First-principles data

According to HSE06, BeGeN2 in #115 has a computed lowest direct bandgap of 4.34 eV, a mass density of 4.98 g/cm3 and a decomposition energy (negative if stable) of 8 meV atom⁻¹. Experimentally, BeGeN2 (Pmc21) has a band gap of 4.9 eV (powder, diffuse reflectance). According to HSE06, silver yttrium telluride (AgYTe2) in #156 has a computed lowest direct bandgap of 2.41 eV. According to HSE06, lithium tantalum oxide (Li3TaO4) in #121 has a computed lowest direct bandgap of 7.29 eV. Experimentally, Li3TaO4 (alloy, Fm-3m) has a smallest direct gap of 4.95 eV (diffuse reflectance). At the r2SCAN+rVV10 level, (C2H10N2)(Br2)Br2 in #12 shows a computed lowest direct bandgap of 2.51 eV. According to HSE06, magnesium aluminum fluoride (MgAlF5) in #71 has a computed lowest direct bandgap of 9.30 eV and a mass density of 3.04 g/cm3. At the HSE06 level, NaLi2AgO2 in Ibam shows a computed lowest direct bandgap of 3.10 eV. At the HSE06 level, hexagonal Gd2O3 in #164 shows a computed lowest direct bandgap of 5.83 eV and a mass density of 8.47 g/cm3. Experimentally, Gd2O3 (C2/m) has an optical gap of 5.1 eV (roughly, at an unstated temperature, by electron energy-loss spectroscopy, on a thinned polycrystal). Experimentally, Gd2O3 (phase not stated) has a density of 7.41 g/cm³ (theoretical (fully dense)). At the r2SCAN+U level, spinel Co2O4Si shows a computed lowest direct bandgap of 2.70 eV. According to HSE06, Lu2MgSe4 in Imma has a computed lowest direct bandgap of 1.97 eV. According to HSEsol, KNa2Be3Sb3 in P-6m2 has a computed lowest direct bandgap of 1.94 eV, a mass density of 3.67 g/cm3 and a decomposition energy (negative if stable) of 6 meV atom⁻¹. At the r2SCAN level, Cs2F6NiXe in #139 (no spin) shows a computed lowest direct bandgap of 2.41 eV. At the r2SCAN level, V2SCl2 in R3m shows a computed lowest direct bandgap of 1.99 eV. According to PBE, strontium mercury hafnium oxide (SrHgHf2O6) in #155 has a computed lowest direct bandgap of 1.74 eV. According to HSEsol, cadmium gallium aluminum sulfide (CdGaAlS4) in #156 has a computed lowest direct bandgap of 1.76 eV, a mass density of 3.71 g/cm3 and a decomposition energy (negative if stable) of 101 meV atom⁻¹. At the HSE06 level, barium lutetium copper selenide (BaLuCuSe3) in #63 shows a computed lowest direct bandgap of 2.12 eV and a mass density of 6.68 g/cm3. At the HSE06 level, potassium manganese arsenide (KMnAs) in #129 shows a computed lowest direct bandgap of 1.87 eV. According to r2SCANh, lutetium hafnium niobium oxide (Lu3Hf4Nb3O20) in #2 has a computed lowest direct bandgap of 4.35 eV and a decomposition energy (negative if stable) of 36 meV atom⁻¹. At the r2SCAN+U level, Fe3O2F5 in C2 shows a computed lowest direct bandgap of 2.68 eV. According to HSE06, GaSbTeZn in #160 has a computed lowest direct bandgap of 1.31 eV. According to HSE06, I3NbSe in #13 has a computed lowest direct bandgap of 1.58 eV. According to r2SCAN, NaSbTe2 in #166 has a computed lowest direct bandgap of 1.26 eV. Measurements on NaSbTe2 (alloy, Fm-3m) find a band gap of 0.47 eV. According to HSE06, rhombohedral Cl3CsGe in #160 has a computed lowest direct bandgap of 2.30 eV. According to r2SCAN, iron gallium nitride (FeGaN2) in #122 has a computed lowest direct bandgap of 1.80 eV. According to r2SCAN+rVV10, sodium iron selenide (NaFeSe2) in #43 has a computed lowest direct bandgap of 1.01 eV. At the HSE06 level, lithium yttrium titanium oxide (LiYTi2O6) in #146 shows a computed lowest direct bandgap of 5.46 eV. According to r2SCAN, lithium osmium oxide (Li3OsO4) in #43 has a computed lowest direct bandgap of 1.17 eV. At the r2SCANh level, thallium chromium sulfide (TlCrS2) in #166 shows a computed lowest direct bandgap of 1.71 eV and a mass density of 6.41 g/cm3. At the r2SCAN+rVV10 level, lithium oxide (LiO2) in #18 (no spin) shows a computed lowest direct bandgap of 0.21 eV. According to HSE06, SSe2 in #5 has a computed lowest direct bandgap of 2.25 eV. At the r2SCAN level, rubidium potassium palladium fluoride (RbK2PdF5) in #127 shows a computed lowest direct bandgap of 2.79 eV. According to HSE06, double perovskite CaO6Sr2Te has a computed lowest direct bandgap of 5.48 eV. According to r2SCAN+D4, CCl2N2S2 in #13 has a computed lowest direct bandgap of 0.90 eV.